Computed values

hexagonal calcium iridate (CaIrO3) (space group P6_322), under an applied pressure of 6 GPa by r²SCAN+SOC → density of states within about 0.2 eV of the Fermi level 0.339 states/eV per atom
GeS2 (space group P42/nmc), +1% uniaxial strain along [001] by r²SCAN+D3(BJ) → calculated band gap 1.55 eV [observed: unstrained GeS2 (phase not stated): band gap 3.4 eV]
monoclinic LiSbO2 (space group P2_1/m) by TM (remark: doubtful) → mean electron effective mass 0.96 electron masses
rhombohedral ordered Ca2AsCl0.5I0.5 (space group R-3m), R-3m chemical order, 20% hetero-pairs by r²SCAN → density 3.301 g/cm³, mean distance to the nearest neighbour 2.959 Å, lattice constant a 4.759 Å, lattice constant c 72.73 Å
HgSc4As4Se (space group R3m) by HSE → calculated smallest direct gap 2.240 eV
monoclinic Mo2WVSe5Te3 (space group Pm), under an applied pressure of 3 GPa by mBEEF → calculated band gap 0.00 eV
hexagonal aluminium phosphide (AlP) (space group P6_3/mmc) by GGA-PBEsol (remark: without LO-TO splitting) → highest zone-center phonon frequency 459 cm⁻¹
tetragonal calcium titanium oxide perovskite by SOGGA11 → volume 11.6 Å³ per atom [observed: volume 11.76 Å³/atom (298 K, diffraction)]
B2 TiRu (space group Pm-3m) by rSCAN → volume 14.4 Å³ per atom [observed: volume 14.42 Å³/atom (diffraction)]
tetragonal Cs2N3I (space group P4/mbm) by HSE → calculated band gap 5.34 eV
SrSc2S3O (space group Cmc21), +1.5% biaxial strain in the (001) plane by HSE → calculated band gap 2.14 eV
tetragonal SrFe2Se4 (space group I4/m), +1.6% (001) biaxial strain by v2-sregTM → density of states within about 0.2 eV of the Fermi level 0.803 states/eV per atom, spin polarisation near the Fermi level 27.83 %, largest spin moment on one atom 1.922 μB
orthorhombic SRO (SrRuO3) (space group Imma) by HSE → calculated band gap 0.00 eV [observed: SrRuO3 (Pnma): band gap 0 eV (a metal, no gap)]
tetragonal VW2 (space group I4/mmm) by r²SCAN → density of states within about 0.2 eV of the Fermi level 0.448 states/eV per atom, mean Fermi velocity 6.801 10⁵ m/s
Sr2BiTaO6 (space group Fm-3m) by vdW-DF-cx → mean electron effective mass 0.58 electron masses
Cu2SnBi (space group P-3m1), P-3m1 order with 25% unlike pairs by PET-OMat-S (machine-learned potential) → elastic constant C44 29.21 GPa, highest zone-centre vibration of the computed cell 220.1 cm⁻¹, energy relative to the P-3m1 order with 50% unlike pairs -1.008 meV/atom, Poisson's ratio (Hill average) 0.347, longitudinal speed of sound in a polycrystal 3.268 km/s, transverse speed of sound in a polycrystal 1.581 km/s
monoclinic C6H8N2O2 (space group P2_1/c) by OFR2 → hole mass (harmonic mean over directions) 2.938 m_e
cubic SrTiIrAl (space group F-43m) by r²SCAN → volume 18.2 Å³ per atom
monoclinic KScS2 (space group C2) by PET-MAD-S 1.6 (machine-learned potential) → formation energy -1.82 eV per atom
monoclinic IrPt2Si4 (space group C2/m) by GGA-PBEsol → density of states within about 0.2 eV of the Fermi level 0.249 states/eV per atom
tetragonal KLaNb2O6 (space group I-42m) by LDA → calculated band gap 0.00 eV
WOS (space group P4/nmm) by GGA-PBEsol → density of states within about 0.2 eV of the Fermi level 0.451 states/eV per atom, elastic constant C11 234.5 GPa, elastic constant C12 188.8 GPa, elastic constant C13 10.76 GPa, elastic constant C33 34.40 GPa, elastic constant C44 -2.02 GPa
tetragonal Hf2Pd3Ag (space group P4mm) by GGA-PBEsol → elastic constant C33 276.3 GPa, elastic constant C44 71.71 GPa, Poisson's ratio (Hill average) 0.335, longitudinal speed of sound in a polycrystal 4.433 km/s, transverse speed of sound in a polycrystal 2.210 km/s, elastic Debye temperature 288.4 K
monoclinic ordered Al0.625Ga0.375Sb0.5As0.5 (space group Cm) by GGA-PBEsol → volume 26.3 Å³ per atom